Simulation summary

With PBEsol, we obtain for tetragonal CsNaNb2O6 (P4/mmm) (remark: doubtful) a hole mass (harmonic mean over directions) of 0.943 m_e.
With PET-OMAD-S (machine-learned potential), we obtain for VTiCN (R3m) (-1.5% uniaxial strain along [0001]) an energy relative to the unstrained cell of 2.444 meV/atom and a uniaxial stress, positive in tension of -5.753 GPa.
Calculations on Mn5SnGe2 (Pbam) with PBE yield a magnetic moment of 1.44 μB/atom.
Calculations on t-ZrO2 with PBEsol yield an energy relative to the fluorite structure of -20.77 meV/atom.
With HSE06@PBE, we obtain for cubic CsNbO3 a calculated smallest direct gap of 3.067 eV.
With PBE, we obtain for AlGaP2 (P-4m2) (remark: without LO-TO splitting) a highest zone-center phonon of 423 cm-1.
Calculations on monoclinic KLaZrTiO6 (P2/m) with WC (remark: doubtful) yield an electron effective mass of 0.70 m_e.
Calculations on orthorhombic InCu3O2 (Cmme) with PBEsol yield a volume of 14.7 Å³/atom.
Calculations on hexagonal Mn2SeTe (P-6m2) with revPBE yield a largest spin moment on one atom of 4.098 μB.
Measurements on MoN (phase not stated) find a formation enthalpy of -0.363 eV/atom. Calculations on delta3-MoN with PET-MAD-S 1.6 (machine-learned potential) (remark: doubtful: it includes the strain energy of another functional's geometry) yield a formation energy of -0.53 eV/atom.
With WC, we obtain for tetragonal PbSnTe2 (P4/mmm) (under uniaxial strain of +2.4% in the [001] direction, other dimensions fixed) an energy relative to the unstrained cell of 6.584 meV/atom and a uniaxial stress, positive in tension of 2.722 GPa.
With PBEsol, we obtain for rhombohedral Li7NbO6 (R3) (ε_biax = +2% in the (0001) plane) a hole mass (harmonic mean over directions) of 1.194 m_e, an energy relative to the unstrained cell of 3.842 meV/atom and a mean in-plane stress, positive in tension of 3.264 GPa.
With SevenNet-l3i5 (machine-learned potential), we obtain for rhombohedral MgZn3HfO6 (R3m) an elastic constant C44 of 47.49 GPa.
Calculations on rhombohedral GeSi2N4 (R3m) (under uniaxial strain of +2.4% in the [1-100] direction, other dimensions fixed) with PBE yield a hole mass (harmonic mean over directions) of 0.849 m_e and a uniaxial stress, positive in tension of 13.27 GPa.
Calculations on VSnSe4 (P-3m1) with LDA yield a density of states within about 0.2 eV of the Fermi level of 0.457 states/eV per atom, a spin polarisation near the Fermi level of 63.11 % and a largest spin moment on one atom of 1.174 μB.
With PET-MAD-S 1.6 (machine-learned potential), we obtain for tetragonal Cs2ZrF4Br2 (P4/mmm) (+2% strain applied along the [001] axis) an energy relative to the unstrained cell of 0.572 meV/atom and a uniaxial stress, positive in tension of 0.363 GPa.
Calculations on trigonal MoSi3C4 (P3m1) with PBEsol yield a formation energy of 0.04 eV/atom.
With r²SCAN, we obtain for BaSrHfNbO6 (F-43m) a calculated band gap of 0.00 eV.
Calculations on hexagonal WSeTe (P6_3mc) with PBE+D3(BJ) yield a volume of 21.8 Å³/atom.
Calculations on cubic Co3Fe (Pm-3m) with PBEsol (remark: doubtful) yield a mean Fermi velocity of 2.929 10⁵ m/s.
Calculations on monoclinic Pb3As2O8 (C2) (lattice parameters set to Pb3V2O8 values) with PBEsol yield a calculated smallest direct gap of 3.272 eV.
Experimentally, SiC (F-43m) has a band gap of 2.2 eV (β (cubic, diamond-type)). Calculations on β-SiC with SCAN yield a calculated band gap of 1.71 eV.
As measured, CsMnCl3 (CsMnCl3-I, rhombohedral, R-3m) has a formation enthalpy of -228.8 kcal/mol (298 K, solution calorimetry). Calculations on CsMnCl3 (R3m) with PBEsol yield a formation energy of -1.55 eV/atom.
Calculations on GeSi3 (P-4m2) (+1.5% biaxial strain in the (100) plane) with GFN1-xTB (tight binding) yield an energy relative to the unstrained cell of 4.980 meV/atom and a mean in-plane stress, positive in tension of 2.310 GPa.
With PBE, we obtain for hexagonal CsLaO2 (P6_3/mmc) (remark: doubtful: it includes the strain energy of another functional's geometry) a formation energy of -2.76 eV/atom.
Calculations on rhombohedral MgZnSe2 (R3m) (P = 0.5 GPa) with PBEsol yield a lattice constant a of 4.073 Å, a lattice constant c of 20.08 Å, a density of 4.276 g/cm³, a mean distance to the nearest neighbour of 2.467 Å and a mean distance from the Se site to its 4 nearest neighbours of 2.500 Å.
With PBEsol, we obtain for orthorhombic TiNbN2 (Pmm2) a transverse speed of sound in a polycrystal of 5.189 km/s and an elastic Debye temperature of 793.0 K.
Calculations on CsCl-type RuSi (Pm-3m) with PBE yield a density of states within about 0.2 eV of the Fermi level of 0.131 states/eV per atom.
Calculations on trigonal CdHgZn2Se4 (P3m1) (ε_biax = +2% in the (11-20) plane) with Stillinger-Weber (force field) yield an energy relative to the unstrained cell of 6.408 meV/atom and a mean in-plane stress, positive in tension of 2.022 GPa.
Experiment gives NiAs (P63/mmc) at ambient pressure a volume of 14.07 Å³/atom (diffraction). Calculations on nickeline (NiAs) (P63/mmc) (at 10 GPa) with PBEsol yield a volume of 13.1 Å³/atom.
Calculations on monoclinic AlBN2 (Cm) (ε_biax = -1% in the (001) plane) with r2SCAN+rVV10 yield an electron effective mass of 0.77 m_e.
Calculations on hexagonal La5Pb3Br (P6_3/mcm) with PBE+D3(BJ) yield a density of states within about 0.4 eV of the Fermi level of 0.856 states/eV per atom.